Simulation summary

According to AM05, cubic K3MoBr6 in Fm-3m has a maximum local spin moment of 2.386 Bohr magnetons. At the PBE+rVV10L level, monoclinic Al4Se3Te3 in P2/m (remark: doubtful: it includes the strain energy of another functional's geometry) shows a heat of formation of -0.53 eV per atom. In experiments on Co (Fm-3m), the Young's modulus is 199.7 GPa (β (fcc), 298 K) and the C11 is 225 GPa (298 K). In experiments on Co (P63/mmc), the shear modulus is 78 GPa. At the optB86b-vdW level, cubic cobalt metal in Fm-3m shows an electronic density of states near the Fermi level (within about 0.2 eV) of 1.175 states/eV per atom, an average band velocity magnitude at E_F of 3.645 10⁵ m/s, a spin polarization near the Fermi level of -74.45 %, a G_H of 110.5 GPa, a Young's modulus E in the Hill approximation of 286.3 GPa and a C11 of 320.1 GPa. According to GGA-PBEsol, Pd4SiGe3 in Pm has an electronic density of states near the Fermi level (within about 0.2 eV) of 0.283 states/eV per atom. At the vdW-DF-cx level, monoclinic CdMgS2 in Cm shows a volume per atom of 24.3 Å^3/atom. According to PBE+D3(BJ), PbTiBr6 in R3 has a volume per atom of 31.8 Å^3/atom. At the r²SCAN level, monoclinic CaVAsO6 in Cm shows a shortest bond length from O to its first coordination sphere of 1.624 Å and a longest O–X distance (X = first-shell neighbor) of 1.955 Å. At the CHGNet 0.3.0 (machine-learned potential) level, tetragonal Ba2Ti2Co2As4O in I4/mmm shows a volume per atom of 20.2 Å^3/atom. At the LDA level, cubic SiGa in F-43m shows an electronic density of states near the Fermi level (within about 0.2 eV) of 0.562 states/eV per atom and an average band velocity magnitude at E_F of 7.826 10⁵ m/s. At the vdW-DF2 level, monoclinic MoSSe in Cm (under biaxial strain of +0.5% in the (100) plane) shows a directionally averaged hole effective mass (harmonic mean) of 0.841 mₑ. At the r2SCAN+D3(BJ) level, rhombohedral MgZn4Te5 in R3m (remark: doubtful: it includes the strain energy of another functional's geometry) shows a heat of formation of -0.62 eV per atom. According to GGA-PBEsol, orthorhombic In5Sb4Bi in Imm2 (under biaxial strain of -0.75% in the (001) plane) has a longest In–X distance (X = first-shell neighbor) of 2.890 Å and an ε_zz (z normal to the (001) plane) of 0.850 %. According to AM05, rhombohedral titanium monoaluminide in R-3m has an electronic density of states near the Fermi level (within about 0.2 eV) of 1.079 states/eV per atom and an average band velocity magnitude at E_F of 2.876 10⁵ m/s. At the GGA-PBE level, Ta2W2GeSi7 in Imm2 shows a heat of formation of -0.32 eV per atom. According to AM05, trigonal GaAlAs2 in P3m1 (under biaxial strain of -2% in the (0001) plane) has an E(ε) − E(0) of 9.914 meV atom⁻¹ and an average in-plane stress (tensile positive) of -3.474 GPa. Experimentally, unstrained Mg2SiO4 (forsterite, Pnma) has a band gap of 8.7 eV (300 K, normal-incidence specular reflectance). At the GGA-PBE level, forsterite (dimagnesium silicate) in Pnma (uniaxial strain ∥ [100]: -0.75%) shows a theoretical energy band gap of 4.67 eV.